Calculated properties

## Bi2Se2ClI in P3m1, Te substituting for I, 1 in 4
LDA (VWN) results
remark: doubtful: the moment doesn't fit the electron count, so bands are partly filled on this k-mesh
computed max. energy gap near EF: 0.550 eV
computed highest occupied to lowest unoccupied eigenvalue gap: 0.000 eV

## ZrSiO4 in I41/amd
GW (G0W0@r2SCAN) results
computed max. energy gap near EF: 6.963 eV
computed highest occupied to lowest unoccupied eigenvalue gap: 6.963 eV
measured: band gap = 6.5 eV (body-centred tetragonal, approximate)

## Ruddlesden-Popper Sr2TiO4, Ta_Ti center, substituted fraction x = 1/9
HSE results
computed max. energy gap near EF: 3.350 eV
computed highest occupied to lowest unoccupied eigenvalue gap: 0.000 eV
measured: undoped Sr2TiO4 (K2MgF4-type layered perovskite, I4/mmm): band gap = 3.46 eV (powder, diffuse reflectance spectroscopy)

## Ga2Al3N5 in #12
mBJ results
computed max. energy gap near EF: 3.837 eV
computed highest occupied to lowest unoccupied eigenvalue gap: 3.837 eV
measured: Al0.6Ga0.4N (alloy, wurtzite, P63mc): band gap = 4.72 eV (film, 295 K, optical transmission)

## Li2O in Pnma, Ir substituting for Li (3-fold site), 6.25% Ir
HSE results
computed max. energy gap near EF: 3.823 eV
computed highest occupied to lowest unoccupied eigenvalue gap: 3.823 eV
measured: undoped Li2O (Fm-3m): band gap = 8.0 eV

## Mg3CdO4 in Cmmm
MS0 results
computed max. energy gap near EF: 2.866 eV
computed highest occupied to lowest unoccupied eigenvalue gap: 2.866 eV

## Cu2ZnSnS4 in I-42m
BLYP results
computed max. energy gap near EF: 0.257 eV
computed highest occupied to lowest unoccupied eigenvalue gap: 0.257 eV

## Mg5Zn3O8 in #10
HISS results
computed max. energy gap near EF: 5.932 eV
computed highest occupied to lowest unoccupied eigenvalue gap: 5.932 eV

## W2SSe3 in Pmm2
revM11 results
computed max. energy gap near EF: 5.303 eV
computed highest occupied to lowest unoccupied eigenvalue gap: 5.303 eV

## ferroelectric LiTaO3, Nb_Li center, substituted fraction x = 1/8
HSE results
computed max. energy gap near EF: 3.241 eV
computed highest occupied to lowest unoccupied eigenvalue gap: 1.091 eV
total magnetization of the cell: 2 Bohr magnetons
maximum site-projected spin moment: 1.156 Bohr magnetons
measured: undoped LiTaO3 (R3c): band gap = 4.8 eV

## La2GeI2 in #166, As_Ge center, substituted fraction x = 1/7
rVV10 results
computed max. energy gap near EF: 0.351 eV
computed highest occupied to lowest unoccupied eigenvalue gap: 0.000 eV

## InGa4Al3Se8 in #156, Zn_Al center (site 1 of 3), substituted fraction x = 1/12
HISS results
remark: doubtful: the moment doesn't fit the electron count, so bands are partly filled on this k-mesh
computed max. energy gap near EF: 1.535 eV
computed highest occupied to lowest unoccupied eigenvalue gap: 0.000 eV
total magnetization of the cell: 0.500 Bohr magnetons
maximum site-projected spin moment: 0.064 Bohr magnetons

## wurtzite CdSe in #186
HSE results
computed max. energy gap near EF: 1.530 eV
computed highest occupied to lowest unoccupied eigenvalue gap: 1.530 eV
measured: band gap = 1.8 eV (295 K)

## NaLiSn2Br6 in R3
RS-DDH results
computed max. energy gap near EF: 4.354 eV
computed highest occupied to lowest unoccupied eigenvalue gap: 4.354 eV

## Cd3Zn2S5 in #160
DD-PBE0 results
computed max. energy gap near EF: 2.379 eV
computed highest occupied to lowest unoccupied eigenvalue gap: 2.379 eV

## 3R-CuGaO2, Ag_Cu center, 25% Ag doping
HSE results
computed max. energy gap near EF: 2.268 eV
computed highest occupied to lowest unoccupied eigenvalue gap: 2.268 eV
measured: undoped CuGaO2 (R-3m): band gap = 2.55 eV (powder, optical absorption)